Computed values

Task: estimate the PET-OMat-S (machine-learned potential) result for a sheet of NiO (-2% biaxial strain in its plane).
Answer: lowest optical-branch frequency at the BZ center (negative for an imaginary mode) 236.0 1/cm

Q: What does PBEsol give for GaAlO3 [No. 146] (+3% biaxial strain in (0001), no Poisson relaxation)?
A: The direction-averaged hole mass m_h (harmonic mean) is 1.608 mₑ, the E_strain is 26.52 meV/atom and the mean biaxial stress (tension positive) is 14.23 GPa.

Task: estimate the r²SCAN result for an ultrathin sheet of vanadium(IV) selenide (remark: doubtful).
Answer: lowest optical-branch frequency at the BZ center (negative for an imaginary mode) 122.5 1/cm

Task: estimate the PET-MAD-S 1.6 (machine-learned potential) result for tungsten(VI) sulfide [No. 221].
Answer: average volume per atom 25.3 Å3/atom

Task: estimate the PET-OMat-S (machine-learned potential) result for VNbN2 [No. 187] (+1% isotropic strain within the (11-20) plane).
Answer: average volume per atom 9.9 Å3/atom

In experiments on WO2 (P21/c), the volume is 11.09 Å³/atom (diffraction).
Task: estimate the PET-OMAD-S (machine-learned potential) result for tungsten(IV) oxide [No. 14].
Answer: average volume per atom 9.9 Å3/atom

Measurements on Sn (Fd-3m) find a density of 5.765 g/cm³ (gray tin) and a = 6.489 Å (α (gray tin, diamond cubic), 298 K).
Task: estimate the PBEsol result for diamond cubic elemental tin.
Answer: mass per unit volume 5.670 g/cc, avg. NN distance r_NN 2.827 Å, unit cell dimension a 6.528 Å and avg. NN distance at the Sn site (4 neighbors) 2.827 Å

Task: estimate the PBE result for CdAl2CGe [P3m1].
Answer: average volume per atom 18.8 Å3/atom